Simulation summary

| formula | space group | system | method | remark | result | lab value |
|---|---|---|---|---|---|---|
| (110)-oriented BaPbSO₆ surface | F-43m | slab thickness = 8.8 Å | DFT (PBE) | doubtful: the cell's symmetry or starting geometry may have kept it from a lower structure | density of states within about 0.2 eV of the Fermi level 1.283 states/eV per atom | - |
| Li₂Mg₄CoAu | R-3m | - | rev-vdW-DF2 | - | density of states within about 0.2 eV of the Fermi level 0.526 states/eV per atom | - |
| (11-20)-oriented CSi₃ surface | R3m | slab thickness = 10.2 Å | DFT (PBE) | - | density of states within about 0.2 eV of the Fermi level 0.294 states/eV per atom | - |
| (110)-oriented Fe₄Ni surface | I4/m | slab thickness = 13.3 Å | r2SCAN meta-GGA | - | density of states within about 0.2 eV of the Fermi level 0.763 states/eV per atom; spin polarisation near the Fermi level -68.20 %; largest spin moment on one atom 3.151 μB | - |
| ScNbS₄ | P2/m | - | DFT-LDA | - | density of states within about 0.2 eV of the Fermi level 0.144 states/eV per atom | - |
| LaCu₂ | P6/mmm | - | DFT (PBE) | - | density of states within about 0.2 eV of the Fermi level 0.611 states/eV per atom; mean Fermi velocity 5.404 10⁵ m/s | - |
| (11-20)-oriented Ga₂TeSe surface | R-3m | slab thickness = 4.0 Å | PBE+D3(BJ) | doubtful | density of states within about 0.2 eV of the Fermi level 0.394 states/eV per atom | - |
| L10 NiPt | - | - | DFT-LDA | - | density of states within about 0.2 eV of the Fermi level 1.862 states/eV per atom; mean Fermi velocity 2.921 10⁵ m/s; spin polarisation near the Fermi level -20.17 %; largest spin moment on one atom 0.404 μB | Ni0.5Pt0.5 (alloy, Fm-3m): ordered moment 0.28 μB (for Ni, magnetic diffuse neutron scattering) |
| (100)-oriented ZrNiSi₂ surface | Pmn2₁ | slab thickness = 7.7 Å | DFT (PBE) | - | density of states within about 0.2 eV of the Fermi level 0.338 states/eV per atom | - |
| Ag₂CuIn | I-4m2 | - | PBE+D3(BJ) | - | density of states within about 0.2 eV of the Fermi level 0.288 states/eV per atom; mean Fermi velocity 12.45 10⁵ m/s | - |
| WMo₆ | R-3 | - | r2SCAN meta-GGA | - | density of states within about 0.2 eV of the Fermi level 0.549 states/eV per atom | - |
| (001)-oriented CoNiGeSi surface | P2₁ | slab thickness = 4.5 Å | DFT (PBEsol) | - | density of states within about 0.2 eV of the Fermi level 0.728 states/eV per atom | - |
| TaNb3V2C6 | C2/m | (100) surface, 13.8 Å film | r2SCAN meta-GGA | - | density of states within about 0.2 eV of the Fermi level 0.434 states/eV per atom | - |
| LaYC₂I₂ | Cm | - | optB88-vdW | - | density of states within about 0.2 eV of the Fermi level 0.279 states/eV per atom | - |
| (100)-oriented Al₂Cu surface | C2/m | slab thickness = 13.4 Å | r2SCAN meta-GGA | - | density of states within about 0.2 eV of the Fermi level 0.328 states/eV per atom | - |
| (001)-oriented CoCu₂ surface | I4/mmm | slab thickness = 22.0 Å | DFT-LDA | - | density of states within about 0.2 eV of the Fermi level 0.920 states/eV per atom; spin polarisation near the Fermi level -61.26 %; largest spin moment on one atom 1.498 μB | - |
| Sc3RuC4 | Immm | (100) surface, 6.6 Å film | r²SCAN+D3(BJ)-ATM | - | density of states within about 0.2 eV of the Fermi level 0.630 states/eV per atom | - |
| (11-20)-oriented AuSbTe₂ surface | R3m | slab thickness = 6.2 Å | DFT (PBEsol) | - | density of states within about 0.2 eV of the Fermi level 0.470 states/eV per atom | - |
| (11-20)-oriented WTiC₂ surface | P-6m2 | slab thickness = 5.4 Å | DFT (PBEsol) | doubtful: the k-mesh, or the interpolation on it, may be too coarse | density of states within about 0.2 eV of the Fermi level 0.474 states/eV per atom | - |
| TiRuNiGa | P4mm | (110) surface, 6.5 Å film | PW91 | - | density of states within about 0.2 eV of the Fermi level 0.491 states/eV per atom | - |
| fcc Fe | Fm-3m | - | DFT (PBE) | - | density of states within about 0.2 eV of the Fermi level 1.486 states/eV per atom; mean Fermi velocity 3.761 10⁵ m/s; spin polarisation near the Fermi level 13.73 %; largest spin moment on one atom 1.014 μB | ordered moment 0.7 μB (fcc, for Fe, metastable fcc phase) |
| Li₂AuP | P6₃/mmc | - | DFT-LDA | - | density of states within about 0.2 eV of the Fermi level 0.076 states/eV per atom | - |
| TiSi | - | (100)-oriented film, ~7 Å thick | WC | - | density of states within about 0.2 eV of the Fermi level 0.689 states/eV per atom | - |
| AuCuSn2 | Imm2 | - | PW91 | - | density of states within about 0.2 eV of the Fermi level 0.333 states/eV per atom | - |